First-principles data

Formula & Space group & System & Functional & Remark & ΔH$_f$ [eV per atom] & experiment \\
\hline
monoclinic CaNaAuGeS$_4$ & C2 & - & r²SCAN & - & -1.04 & - \\
Hg2Zn3Se3Te2 & R3m & - & r²SCAN & - & -0.47 & - \\
rhombohedral Ag$_3$AuSe$_2$ & R32 & - & GGA-PBEsol & - & -0.02 & Ag3AuSe2 (I4132): formation enthalpy -77.17 kJ/mol (powder, 298.15 K, EMF of solid-state galvanic cells) \\
cubic TiIrCoAl & F$\bar{4}$3m & - & r²SCAN & - & -0.93 & - \\
SnHg3Se2Te2 & Cmm2 & - & r²SCAN & - & -0.18 & - \\
rhombohedral Li$_8$SF$_6$ & R$\bar{3}$ & - & r²SCAN & - & -2.78 & - \\
hexagonal HfNbGaC & P$\bar{6}$m2 & - & r²SCAN & - & -0.77 & - \\
tetragonal Mg$_2$CuAlSe$_4$ & I$\bar{4}$2m & - & r²SCAN & - & -1.10 & - \\
monoclinic Bi$_2$STe$_2$ & Cm & - & r²SCAN & doubtful: it includes the strain energy of another functional's geometry & -0.23 & - \\
monoclinic Au$_6$InSn$_2$ & C2/m & - & BLYP & doubtful: it includes the strain energy of another functional's geometry & 0.08 & - \\
rhombohedral Ca$_3$Ni$_7$SiGe & R$\bar{3}$m & R$\bar{3}$m atomic arrangement with 0% mixed pairs & r²SCAN & - & -0.34 & - \\
VPt2SSe5 & P3m1 & - & mBEEF & doubtful: it includes the strain energy of another functional's geometry & -0.47 & - \\
GaBP2 & P-4m2 & - & PBEsol+D3(BJ) & - & -0.17 & - \\
tetragonal Y$_2$In$_2$Ge$_2$N & I4/mmm & - & MS2 & doubtful: it includes the strain energy of another functional's geometry & -0.44 & - \\
monoclinic Ni$_2$Co$_2$PtAl$_5$ & C2/m & - & r²SCAN & doubtful: it includes the strain energy of another functional's geometry & -0.68 & - \\
Mg2GeS4 & Fd-3m & - & GGA-PBEsol & - & -0.93 & - \\